Simulation summary

| Formula | Space group | Case | experimental value | Functional | Remark | Result |
|---|---|---|---|---|---|---|
| C5 Si4 Zr1 | P3m1 | - | - | GFN1-xTB (tight binding) | - | average electron effective mass 3.80 mₑ |
| SnSb2O6 | R3 | R3 order with 45% unlike pairs | - | DFT (r2SCAN) | - | cell volume per atom 15 Å^3/atom |
| Al1 As3 Ga3 N1 | Cm | - | - | DFT (PBE) | - | E<sub>f</sub> -0.3 eV per atom |
| Eu1 Ge1 Ru2 | P6<sub>3</sub>/mmc | - | - | PBE+U | - | net magnetic moment μ 1.5 μB/atom |
| TiVO4 | Pc | +1.5% biaxial strain in the (010) plane | - | DFT (PBEsol) | - | lattice parameter along the a axis 5.495 Å; cell length b 4.484 Å; lattice parameter c 5.480 Å; density 4.423 g/cm³; avg. NN distance r<sub>NN</sub> 1.847 Å; shortest center-to-vertex distance in the Ti coordination polyhedron 1.841 Å |
| Ba1 Cs2 S4 Zr1 | P-3m1 | at 0.5 GPa | - | CHGNet 0.3.0 (machine-learned potential) | - | cell volume per atom 31 Å^3/atom |
| Ge1 In1 Sc1 Se4 | I-4m2 | +3% biaxial (001) strain at constant perpendicular cell length | - | DFT (PBEsol) | - | elastic strain energy 18.81 meV atom⁻¹; mean in-plane stress (negative in compression) 4.036 GPa |
| Cs2PdI6 | I4/mmm | -1% biaxial strain in the (001) plane | - | MACE-MPA-0 (machine-learned potential) | - | elastic strain energy 0.735 meV atom⁻¹; mean in-plane stress (negative in compression) -0.270 GPa |
| C4 Hf1 Mo1 Ta2 | R3m | - | - | MACE-MPA-0 (machine-learned potential) | - | K<sub>0</sub> 344 GPa |
| ordered Hf<sub>0.5</sub>Zr<sub>0.5</sub>O<sub>2</sub> | Pc | +2.4% [010] uniaxial strain | - | GW (G0W0 from PBE) | - | calculated band gap E<sub>g</sub> 5.6 eV |
| ordered Si<sub>2.5</sub>Ge<sub>0.5</sub>N<sub>4</sub> | Pm | (001)-plane biaxial strain: +1% | - | GFN1-xTB (tight binding) | - | average electron effective mass 0.93 mₑ |
| ordered Sn<sub>0.25</sub>Si<sub>0.75</sub> | Pm | - | - | SevenNet-l3i5 (machine-learned potential) | - | cell volume per atom 24 Å^3/atom |
| Fe9 Pd2 Pt1 | P4/mmm | (001)-plane biaxial strain: -1% | - | EAM (force field) | - | cell volume per atom 12 Å^3/atom |
| fcc iridium | Fm-3m | - | C44 = 256 GPa (single crystal, 300 K), Poisson's ratio = 0.26, longitudinal speed of sound = 5.38 km/s (298 K), transverse speed of sound = 3.14 km/s (cubic, 0 K), Debye temperature = 425 K (A1) | vdW-DF2 | - | single-crystal elastic constant C44 176.6 GPa; Voigt-Reuss-Hill Poisson ratio ν<sub>VRH</sub> 0.250; longitudinal wave velocity of the polycrystalline aggregate 4.653 km s⁻¹; shear sound speed (polycrystalline) 2.686 km s⁻¹; Debye temperature Θ<sub>D</sub> from the average sound velocity 354.2 K |
| Mo1 S2 Se2 W1 | P3m1 | (0001)-plane biaxial strain: -0.75% | - | PBE+D3(BJ) | - | relative change in the (0001) interplanar spacing 0.279 % |
| Al2 As1 B1 N4 | Pm | +1.5% biaxial (001) strain at constant perpendicular cell length | - | DFT (PBE) | - | calculated band gap E<sub>g</sub> 1.3 eV |
| InGaPAs | Pmn21 | +1% biaxial strain in the (001) plane | - | PET-MAD-S 1.6+D3(BJ) (machine-learned potential) | - | elastic strain energy 1.385 meV atom⁻¹; mean in-plane stress (negative in compression) 0.921 GPa |
| anatase TiO2 | I41/amd | +2% uniaxial strain along [001], other dimensions held | unstrained TiO2 (anatase, I41/amd): smallest direct gap = 3.5 eV | hybrid DFT (HSE06) | - | calculated E<sub>g</sub> (direct) 3.966 eV |
| Pt5NiGe3Si | Amm2 | -3% uniaxial strain along [100] | - | DFT (r2SCAN) | - | calculated band gap E<sub>g</sub> 0.0 eV |
| Fe2 Ni1 | P-3m1 | -3.6% biaxial (0001) strain at constant perpendicular cell length | - | EAM (force field) | - | elastic strain energy 47.64 meV atom⁻¹; mean in-plane stress (negative in compression) -21.97 GPa |
| Cu1 Na1 O1 | F-43m | - | - | DFT (PBE) | without LO-TO splitting | highest optical phonon frequency at Γ 291 1/cm |
| Li3 Mn3 O8 Sb1 | C2/m | +3.6% biaxial (001) strain at constant perpendicular cell length | - | MACE-MPA-0 (machine-learned potential) | - | elastic strain energy 17.02 meV atom⁻¹; mean in-plane stress (negative in compression) 6.187 GPa |
| ordered In<sub>0.25</sub>Ga<sub>0.75</sub>N | P3m1 | -0.8% [0001] uniaxial strain | - | DFT (PBE) | - | cell volume per atom 13 Å^3/atom |
| Nb1 O6 Pb2 Ru1 | P4/mmm | (001)-plane biaxial strain: -2% | - | MACE-MPA-0 (machine-learned potential) | - | cell volume per atom 13 Å^3/atom |